DFT results

Q: What does r2SCAN give for SrNi$_{2}$ZnF$_{8}$ (space group Cmmm) (remark: doubtful: two programs disagree under PBEsol)?
A: The computed widest DOS gap near the Fermi level E$_{F}$ is 3.012 eV and the computed energy of the lowest unoccupied state relative to the highest occupied state is 3.012 eV.

Task: estimate the HSE06 result for a neutral Hg vacancy (site 1 of 2) in Cd3Hg2Te5 (space group Cm) (30-atom cell).
Answer: computed widest DOS gap near the Fermi level E$_{F}$ 0.994 eV and computed energy of the lowest unoccupied state relative to the highest occupied state 0.000 eV

Q: What does r2SCAN+D3(BJ)+SOC give for Ga substituting for Zn in Cs2ZnP2Se6 (space group P-1) (1 in 4) (remark: doubtful: the cells may be in different spin or electronic states, so their differences needn't come from the stated change)?
A: The computed widest DOS gap near the Fermi level E$_{F}$ is 1.398 eV and the computed energy of the lowest unoccupied state relative to the highest occupied state is 0.000 eV.

Q: What does HSE06 give for a neutral Fe vacancy in LaFe3B4O12 (space group R32) (40-atom cell) (remark: not the ground state)?
A: The computed widest DOS gap near the Fermi level E$_{F}$ is 1.527 eV, the computed energy of the lowest unoccupied state relative to the highest occupied state is 0.696 eV, the M$_{tot}$ per cell is 22 μB and the largest atomic spin magnetic moment is 4.150 μB.

Task: estimate the B3PW91 result for Ba$_{2}$VO$_{4}$ (space group P2$_{1}$/c) (remark: doubtful).
Answer: computed widest DOS gap near the Fermi level E$_{F}$ 2.676 eV

Task: estimate the SCAN0 result for HfVO$_{4}$ (space group P2/c) (remark: doubtful).
Answer: computed widest DOS gap near the Fermi level E$_{F}$ 3.756 eV

Q: What does optB88-vdW give for Sn$_{Nb}$ in wolframite-type scandium orthoniobate (1 in 8)?
A: The computed widest DOS gap near the Fermi level E$_{F}$ is 3.385 eV and the computed energy of the lowest unoccupied state relative to the highest occupied state is 0.000 eV.
As measured, undoped ScNbO4 (monoclinic wolframite-type, P2/c) has a band gap of 4.8 eV (powder, UV-vis diffuse reflectance).

Task: estimate the r2SCAN result for V$_{Sr}^{×}$ in SrPb$_{3}$Te$_{4}$ (space group Cmmm) (32-atom cell) (remark: doubtful: the moment doesn't fit the electron count, so bands are partly filled on this k-mesh).
Answer: computed widest DOS gap near the Fermi level E$_{F}$ 1.260 eV and computed energy of the lowest unoccupied state relative to the highest occupied state 0.000 eV